Simulation summary

DFT-LDA gives monoclinic Ni3Al4 in C2/m (remark: doubtful: it includes the strain energy of another functional's geometry) an enthalpy of formation of -0.53 eV/atom. AM05 predicts that orthorhombic PtF4 in Fdd2 (remark: doubtful: it includes the strain energy of another functional's geometry) has an enthalpy of formation of -1.24 eV/atom. Measurements on PtF4 (Fdd2) find a formation enthalpy of -681.2 kJ/mol (at 298 K, by solution calorimetry). WC predicts that monoclinic InGa2Al2P5 in Cm (remark: doubtful: it includes the strain energy of another functional's geometry) has an enthalpy of formation of -0.43 eV/atom. PET-OMat-S (machine-learned potential) predicts that tetragonal MnNi4 in I4/mmm has an enthalpy of formation of -0.01 eV/atom. DFT (PBE) gives CrB-type ScSi in Cmcm (remark: doubtful: it includes the strain energy of another functional's geometry) an enthalpy of formation of -0.83 eV/atom. r2SCAN+D3(BJ) predicts that orthorhombic SnGe2SiO8 in Imm2 (remark: doubtful: it includes the strain energy of another functional's geometry) has an enthalpy of formation of -2.11 eV/atom. DFT (PBE) predicts that rhombohedral ScIn3O6 in R3 has an enthalpy of formation of -2.01 eV/atom. DFT-LDA gives trigonal TaMoN2 in P-3m1 (remark: doubtful: it includes the strain energy of another functional's geometry) an enthalpy of formation of -1.32 eV/atom. r2SCAN meta-GGA predicts that 6R-CaSi2 in R-3m (remark: doubtful: it includes the strain energy of another functional's geometry) has an enthalpy of formation of -0.43 eV/atom. As measured, it has a formation enthalpy of -113.4 kJ/mol (6-layer polytype, powder, 298 K, Knudsen effusion mass spectrometry and microbalance). DFT (PBEsol) predicts that orthorhombic W2C has an enthalpy of formation of -0.10 eV/atom. As measured, W2C (phase not stated) has a formation enthalpy of -6.3 kcal/mol (298 K, combustion calorimetry). DFT-LDA gives a sheet of monoclinic ordered In0.5Ga0.5Se in Pm (1-layer) (remark: doubtful: it includes the strain energy of another functional's geometry) an enthalpy of formation of -0.47 eV/atom. PBE+D3(BJ) gives monoclinic In2SiGeO7 in Cm (remark: doubtful: it includes the strain energy of another functional's geometry) an enthalpy of formation of -1.91 eV/atom. DFT-LDA predicts that rhombohedral ordered Ga0.2Al0.8As in R3m (remark: doubtful: it includes the strain energy of another functional's geometry) has an enthalpy of formation of -0.45 eV/atom. DFT (PBEsol) predicts that trigonal GeSi2C2Sn in P3m1 has an enthalpy of formation of 0.48 eV/atom. r2SCAN meta-GGA predicts that a sheet of Bi3SbO2S4 has an enthalpy of formation of -0.68 eV/atom. WC predicts that monoclinic GeSiN2O in Cm (remark: doubtful: it includes the strain energy of another functional's geometry) has an enthalpy of formation of -1.12 eV/atom. PET-MAD-S 1.6 (machine-learned potential) gives trigonal Sn5SiGe6 in P31m an enthalpy of formation of 0.04 eV/atom. PET-OMAD-S (machine-learned potential) predicts that orthorhombic Al2B3N5 in Imm2 has an enthalpy of formation of -1.15 eV/atom. DFT (PBE) gives monoclinic ordered GeS0.25Te0.75 in Cm an enthalpy of formation of -0.11 eV/atom. PET-MAD-S 1.6 (machine-learned potential) gives orthorhombic Ru2Pt in Immm an enthalpy of formation of 0.03 eV/atom. DFT (PBEsol) gives Fe2CoCu in Pmmm (remark: doubtful: it includes the strain energy of another functional's geometry) an enthalpy of formation of 0.12 eV/atom. DFT (PBEsol) gives AuCuIn4 in I422 an enthalpy of formation of -0.11 eV/atom. WC predicts that TaTi2Ge2Si4 in P2 (remark: doubtful: it includes the strain energy of another functional's geometry) has an enthalpy of formation of -0.54 eV/atom. PBEsol+D3 predicts that rhombohedral ordered Mg0.5Zn0.5Se in R3m has an enthalpy of formation of -0.88 eV/atom. DFT (PBE) predicts that rhombohedral ordered SnS0.5Se0.5 in R-3m has an enthalpy of formation of -0.43 eV/atom. PBE+D3(BJ) gives orthorhombic Ga2AlAs3 in Imm2 (remark: doubtful: it includes the strain energy of another functional's geometry) an enthalpy of formation of -0.33 eV/atom. rSCAN gives a sheet of ordered W0.5Mo0.5Te2 (remark: doubtful: it includes the strain energy of another functional's geometry) an enthalpy of formation of -0.21 eV/atom. DFT (PBEsol) predicts that cubic ordered Na2Se0.75S0.25 in Pm-3m has an enthalpy of formation of -1.04 eV/atom. DFT (PBE) gives CoNi3Ge2Si2 in Pm an enthalpy of formation of -0.40 eV/atom. DFT (PBEsol) gives cubic double perovskite Sr2NiWO6 an enthalpy of formation of -2.40 eV/atom. r2SCAN meta-GGA predicts that monoclinic Ir3TeSe5 in Cm has an enthalpy of formation of -0.39 eV/atom. revPBE predicts that rock-salt VC in Fm-3m (remark: doubtful: it includes the strain energy of another functional's geometry) has an enthalpy of formation of -0.47 eV/atom. Experiment gives it a formation enthalpy of -101.9 kJ/mol, or -0.5281 eV/atom (NaCl type).